PBE0 gives PtS4Sn [P2/m, no. 10] a calculated minimum vertical band gap of 2.465 eV. PBE gives baddeleyite (O2Zr) a calculated minimum vertical band gap of 3.704 eV. Experiment gives O2Zr (P21/c) a smallest direct gap of 5.3 eV (monoclinic, electron energy loss spectroscopy).